DFT results

compound  symmetry  system  theory  remark  result  expt.
monoclinic GeSi4  C2/m, monoclinic  +3% uniaxial deformation along [010]  DFT (LDA)  -  direction-averaged hole mass mh (harmonic mean) 0.189 m0  -
FeSi2  P6/mmm  -  DFT (PBE)  doubtful  average DOS within approximately ±0.2 eV of the Fermi level 1.042 states/eV per atom; average electron speed at the Fermi level 2.755 10⁵ m/s; relative energy E_rel (reference: P4/mmm structure) 733.8 meV/atom  -
orthorhombic TiGaSb  Fdd2, orthorhombic  biaxial ε∥ = +0.8%, (010) plane  DFT (LDA)  -  average DOS within approximately ±0.2 eV of the Fermi level 0.371 states/eV per atom; strain energy 1.306 meV/atom; ⟨σ∥⟩ (tension positive) 1.565 GPa  -
monoclinic ZnIn2S4  C2, monoclinic  -  DFT (r2SCAN)  -  mean atomic volume 24.2 Å^3/atom  ZnIn2S4 (R3m): volume = 22.65 Å³/atom (diffraction)
MnP-type PdSi  -  -  DFT (PBEsol)  -  longest Pd bond length in the first coordination shell 2.882 Å  -
tetragonal TiRu2Cu  P4/mmm, tetragonal  -  DFT (PBE)  doubtful: it includes the strain energy of another functional's geometry  ΔHf -0.12 eV/atom  -
tetragonal V3Fe3Co2  P-4m2, tetragonal  biaxial ε∥ = -0.5%, (001) plane  DFT (PBEsol)  -  theoretical electronic band gap 0.00 eV  -
tetragonal LuNi2B2C  I4/mmm, tetragonal  biaxial ε∥ = +0.5%, (110) plane  PET-OMat-S (machine-learned potential)  -  strain energy 0.638 meV/atom; ⟨σ∥⟩ (tension positive) 1.953 GPa  -
tetragonal Sr2ZrTiO6  P4/mmm, tetragonal  -  DFT (r2SCAN)  -  mean atomic volume 13.2 Å^3/atom  -
CaCu5-type LaNi5  P6/mmm  -  DFT (PBEsol)  -  cell length a 4.914 Å; unit-cell parameter c 3.918 Å; mass density 8.761 g/cm^3; nearest-neighbor distance averaged over all atoms 2.489 Å; minimum distance from Ni to its nearest neighbors 2.419 Å; longest Ni bond length in the first coordination shell 2.457 Å  a = 5.014 Å, density = 8.3 g/cm³
monoclinic Sc3InGa2N6  Cm, monoclinic  biaxial ε∥ = +0.75%, (001) plane  DFT (PBEsol)  doubtful  direction-averaged hole mass mh (harmonic mean) 0.685 m0  -
orthorhombic Ti2PtPdSi2  Pmn21, orthorhombic  +1.2% uniaxial deformation along [001]  DFT (r2SCAN)  -  cell length a 3.768 Å; unit-cell parameter b 6.330 Å; unit-cell parameter c 7.455 Å; mass density 8.470 g/cm^3; nearest-neighbor distance averaged over all atoms 2.487 Å; minimum distance from Ti to its nearest neighbors 2.636 Å  -
tetragonal K2TaNbO6  P4/mmm, tetragonal  biaxial ε∥ = -1%, (001) plane  DFT (PBEsol)  -  mean atomic volume 12.5 Å^3/atom  -
tetragonal MnRuPt3Ni3  P4mm, tetragonal  +3% (001) biaxial strain, out-of-plane dimension fixed  DFT (PBE)  -  nearest-neighbor distance averaged over all atoms 2.638 Å; minimum distance from Ru to its nearest neighbors 2.617 Å; longest Ru bond length in the first coordination shell 2.854 Å  -
orthorhombic YCrO3  Pnma, orthorhombic  biaxial ε∥ = +3%, (001) plane  PET-OMat-S (machine-learned potential)  not the ground state  mean atomic volume 11.8 Å^3/atom  -
cubic Al2AsSb  F-43m, cubic  -  DFT (PBEsol)  -  me* 0.09 m0  -
La2FeCoSi2  P-4m2  -0.75% biaxial strain in the (001) plane  PET-OMat-S (machine-learned potential)  -  strain energy 1.552 meV/atom; ⟨σ∥⟩ (tension positive) -1.697 GPa  -
orthorhombic In3P2As  Imm2, orthorhombic  -  HSE06@PBE  -  theoretical lowest direct bandgap 1.091 eV  -
h-BN  -  initial symmetry P63/mmc  rev-vdW-DF2  -  mean atomic volume 8.9 Å^3/atom  volume = 9.04 Å³/atom (diffraction)
monoclinic WSn2Se6  C2/m, monoclinic  -  optB88-vdW  -  average DOS within approximately ±0.2 eV of the Fermi level 0.497 states/eV per atom  -
rhombohedral TaNb2C3  R32, rhombohedral  -  DFT (PBEsol)  -  softest optical mode frequency at q = 0 (negative if unstable) 160.2 1/cm  -
cubic perovskite CsCaF3  Pm-3m  -  PBE0@PBE  -  theoretical lowest direct bandgap 10.22 eV  -
rhombohedral YInGa2O6  R3, rhombohedral  -  DFT (PBEsol)  -  me* 0.26 m0  -
Pd6GeSi2  P-6  -  DFT (PBE)  -  average DOS within approximately ±0.2 eV of the Fermi level 0.246 states/eV per atom  -